{"formula": "ordered W0.5Mo0.5Se1.5Te0.5", "case": "atomically thin sheet, uniaxial ε = +1.5% along the shortest lattice translation", "xc": "HSE06@PBE", "remark": "doubtful", "ionisation energy [eV]": 5.41}
{"formula": "ordered Cd0.5Zn0.5Ge2O5", "sg": "Amm2", "case": "-2.4% biaxial strain in (001), no Poisson relaxation", "xc": "DFT (PBEsol)", "strain-induced change in total energy [meV atom⁻¹]": 16.91, "average in-plane normal stress (+ tensile, − compressive) [GPa]": -10.27}
{"formula": "GeBiSbSe4", "sg": "R3m", "xc": "r2SCAN+rVV10", "electron effective mass [m_0]": 1.00}
{"formula": "layered hexagonal AlN", "sg": "P63/mmc", "case": "at 10 GPa", "xc": "LAK", "cell volume per atom [A^3/atom]": 9.4, "lab value": "AlN (P63mc) at ambient pressure: volume 10.43 Å³/atom (diffraction)"}
{"formula": "AgGaSTe", "sg": "Fmmm", "case": "at 1 GPa", "xc": "SevenNet-l3i5 (machine-learned potential)", "cell volume per atom [A^3/atom]": 22.3}
{"formula": "NbMoSe4", "sg": "P-6m2", "case": "(0001) in-plane biaxial strain of +1.5%", "xc": "DFT-LDA", "average DOS within approximately ±0.2 eV of the Fermi level [states/eV per atom]": 0.486}
{"formula": "CdMgSn2O6", "sg": "R3", "case": "-1.2% biaxial strain in the (11-20) plane", "xc": "DFT (PBE)", "unit-cell parameter a [Å]": 5.413, "cell length c [Å]": 14.47, "density ρ [g/cc]": 6.314, "mean nearest-neighbour (NN) spacing [Å]": 2.081, "minimum first-shell distance around O [Å]": 2.057, "d_max from O to its first coordination shell [Å]": 2.227}
{"formula": "NbWMoS6", "sg": "Cm", "xc": "optB86b-vdW", "average DOS within approximately ±0.2 eV of the Fermi level [states/eV per atom]": 0.341}